Computed values

ordered Cd₀.₇₅Hg₀.₂₅S₀.₅Se₀.₅ [Pm, monoclinic] / PBEsol+D3(BJ) (remark: doubtful: the gap is so narrow that the bands may be crossed or inverted) / calculated band gap 0.11 eV
willemite-II Si3N4 [I-43d] / HSE06@PBE / calculated band gap 5.52 eV [experiment: Si3N4 (amorphous): band gap 5.0 eV (stoichiometric)]
rhombohedral cesium germanium chloride [R3m, rhombohedral], with the lattice vectors of CsGeBr₃ / GW (G0W0 from PBE) / calculated band gap 3.80 eV
Zr3Se4S2, sheet / HSE06@PBE / calculated band gap 1.46 eV
ordered PbS₀.₅Se₀.₅ [R-3m, rhombohedral] / LDA (remark: doubtful: the gap is so narrow that the bands may be crossed or inverted) / calculated band gap 0.02 eV [experiment: PbS0.5Se0.5 (alloy, Fm-3m): band gap 0.33 eV (300 K)]
HfSnSe4 [P-3m1], -1.6% biaxial strain in the (0001) plane / HSE06@PBE / calculated band gap 0.87 eV
CdH₂O₂ [Cm, monoclinic], -2% [100] uniaxial strain / HSE06@PBE / calculated band gap 3.25 eV [experiment: CdH2O2 (P-3m1): band gap 4.45 eV (nanostructure, 40 nm, optical absorption)]
ordered Zr₀.₁₂₅Ti₀.₈₇₅N [P2/m, monoclinic] / LAK / calculated band gap 0.00 eV
CuGaS₆Ti₂ [P4/mmm, tetragonal] / PBEsol+U / calculated band gap 0.00 eV
K2AuYCl6 [Fm-3m], on the lattice of K2AuSbCl6 / PBEsol / calculated band gap 2.08 eV
C₂Mo₃N₄Zr₃ [P3m1, trigonal] / LDA / calculated band gap 0.00 eV
CoNi₃Pb₃Si [Pm, monoclinic] / PBEsol / calculated band gap 0.00 eV
Sn5SiGe6 [P31m], +4.5% shear strain between [1-100] and [11-20] / r2SCAN / calculated band gap 0.00 eV
ordered Sc₀.₄In₀.₂Al₀.₄N [R-3m, rhombohedral], +1% [0001] uniaxial strain / PBE / calculated band gap 1.43 eV
MnFeBi [P-62m] / PBEsol / calculated band gap 0.00 eV
AsI₂KSr₂ [P-6m2, hexagonal] / GW (G0W0 from PBE) / calculated band gap 1.81 eV
Li₅OP [F-43m, cubic] / PBEsol / calculated band gap 0.74 eV
cubic barium titanate [Pm-3m, cubic], ε_biax = +1.5% in the (110) plane, all other strains zero / HSE06 / calculated band gap 2.91 eV [experiment: unstrained BaTiO3 (Pm-3m): band gap 3.41 eV (thermal gap from high-temperature equilibrium conductivity (above 600 C), conductivity minimum vs PO2)]
BiFe₂LaO₆ [R32, rhombohedral], -2.4% (0001) biaxial strain / PBEsol / calculated band gap 0.00 eV [experiment: unstrained BiFe2LaO6 (orthorhombic perovskite, Pnma): band gap 2.17 eV (ceramic, UV-Vis-NIR diffuse reflectance)]
Hf₃S₅Te, nanosheet / BLYP / calculated band gap 0.95 eV
1T-hafnium diselenide / HSE06 / calculated band gap 0.91 eV [experiment: band gap 1.13 eV]
Pt₂S₃Se₃Sn [P3m1, trigonal], +0.75% [11-20] uniaxial strain / rev-vdW-DF2 (remark: doubtful: the gap is so narrow that the bands may be crossed or inverted) / calculated band gap 0.12 eV
NbSi₄Ti [F222, orthorhombic] / PBEsol / calculated band gap 0.00 eV
Ga2PAs [P3m1], P3m1 order with 17% unlike pairs / GLLB-SC / calculated band gap 1.68 eV [experiment: Ga2PAs (alloy, F-43m): band gap 2.0 eV (300 K)]
Br₂CsIPb [P4/mmm, tetragonal], +1.6% uniaxial deformation along [110], cell otherwise fixed / PBEsol / calculated band gap 1.34 eV
ScTaO4 [Cmmm] / GW (G0W0 from PBE) / calculated band gap 4.01 eV
Cd₂GeO₄Zn [Amm2, orthorhombic], pressure: 6 GPa / LDA / calculated band gap 0.60 eV
aluminum vanadate [P-42₁m, tetragonal], pressure: 4 GPa / PW91 / calculated band gap 0.89 eV
CN₂SeSr₆ [P4/mmm, tetragonal] / PW91 (remark: doubtful: so small a gap may close between the k-points) / calculated band gap 0.04 eV
CdZnS2 [P3m1], +1% biaxial strain in the (0001) plane, other dimensions held / HSE06@PBE / calculated band gap 2.34 eV
ordered Sc₀.₅In₀.₅N [P4/mmm, tetragonal] / HSE06 / calculated band gap 1.67 eV
In2GeSiO7 [C2/m], C2/m order with 0% unlike pairs / PBE0@PBE / calculated band gap 4.87 eV